Computed values

cubic double perovskite Sr2AlTaO6, Ir on the Ta site, 1 out of 4 by sX-LDA -> calculated largest spacing between adjacent energy levels near the Fermi level 2.143 eV, calculated HOMO-LUMO energy gap ΔE_HL 1.364 eV, total spin moment per cell 2 μB, largest local magnetic moment (spin contribution) 1.309 μB
Cd2InSbO6 in R3 by evGW@r2SCAN -> calculated largest spacing between adjacent energy levels near the Fermi level 2.604 eV, calculated HOMO-LUMO energy gap ΔE_HL 2.604 eV
Mg2PdO4 in Imma, Ca on the Mg site (6-fold site), 1 out of 16 by PBE0 -> calculated largest spacing between adjacent energy levels near the Fermi level 3.092 eV, calculated HOMO-LUMO energy gap ΔE_HL 3.092 eV
RhGaSe3, isolated sheet by HSE12s -> calculated largest spacing between adjacent energy levels near the Fermi level 1.675 eV, calculated HOMO-LUMO energy gap ΔE_HL 1.675 eV
CsAgSiAs2 in C2/m, neutral vacancy on the Ag sublattice, simulation box of 30 atoms by MS0 (remark: doubtful: the moment doesn't fit the electron count, so bands are partly filled on this k-mesh) -> calculated largest spacing between adjacent energy levels near the Fermi level 0.722 eV, calculated HOMO-LUMO energy gap ΔE_HL 0.000 eV
HgZnC4N4Se4 in P1, neutral Se interstitial, 28-atom cell by DFT-LDA -> calculated largest spacing between adjacent energy levels near the Fermi level 1.945 eV, calculated HOMO-LUMO energy gap ΔE_HL 1.945 eV
Cd4Zn2S5Te in P3m1, Ga substituting for Zn (next to 4 S), 1 in 6 by HSE06 hybrid DFT -> calculated largest spacing between adjacent energy levels near the Fermi level 0.466 eV, calculated HOMO-LUMO energy gap ΔE_HL 0.000 eV
Ga2AlN3 in P31m by DD-RSH-CAM -> calculated largest spacing between adjacent energy levels near the Fermi level 4.579 eV, calculated HOMO-LUMO energy gap ΔE_HL 4.579 eV [experiment: Ga2AlN3 (alloy, P63mc): band gap = 4.09 eV (film, photoluminescence peak)]
Na3GaI4 in I4/mmm, Si on the Ga site, 1 out of 4 by HISS (remark: doubtful) -> calculated largest spacing between adjacent energy levels near the Fermi level 1.592 eV, total spin moment per cell 1 μB, largest local magnetic moment (spin contribution) 0.563 μB
SrGeP2O8 in C2/m, Sn substituting for Ge, 1 in 4 by HSE06 hybrid DFT -> calculated largest spacing between adjacent energy levels near the Fermi level 6.238 eV, calculated HOMO-LUMO energy gap ΔE_HL 6.238 eV
RbVP2S7 in C2, neutral native vanadium interstitial, simulation box of 33 atoms by HSE06 hybrid DFT -> calculated largest spacing between adjacent energy levels near the Fermi level 1.744 eV, calculated HOMO-LUMO energy gap ΔE_HL 1.744 eV, total spin moment per cell 5 μB, largest local magnetic moment (spin contribution) 1.832 μB
Ca2MoN3 in P-1, O substituting for N (site 2 of 3), 1 in 18 by HSE06 hybrid DFT (remark: doubtful) -> calculated largest spacing between adjacent energy levels near the Fermi level 1.167 eV
ordered Ge0.25Si0.75 in P-4m2, Sn on the Si site (site 3 of 4), 1 out of 24 by B3PW91 -> calculated largest spacing between adjacent energy levels near the Fermi level 1.478 eV, calculated HOMO-LUMO energy gap ΔE_HL 1.478 eV
GaAl5N5P in Cm by HSE06 hybrid DFT -> calculated largest spacing between adjacent energy levels near the Fermi level 1.557 eV, calculated HOMO-LUMO energy gap ΔE_HL 1.557 eV
alpha-cristobalite SiO2, P on the Si site, 1 out of 16 by HSE06 hybrid DFT -> calculated largest spacing between adjacent energy levels near the Fermi level 7.232 eV, calculated HOMO-LUMO energy gap ΔE_HL 0.000 eV [experiment: undoped SiO2 (quartz, P3121): band gap = 9.0 eV (approximate)]
Ba4GeTeI2 in P2/m, neutral vacancy on the Ba sublattice (next to 2 Ge, 3 I and 1 Te), simulation box of 32 atoms by HISS -> calculated largest spacing between adjacent energy levels near the Fermi level 0.625 eV, calculated HOMO-LUMO energy gap ΔE_HL 0.625 eV, total spin moment per cell 2 μB, largest local magnetic moment (spin contribution) 0.478 μB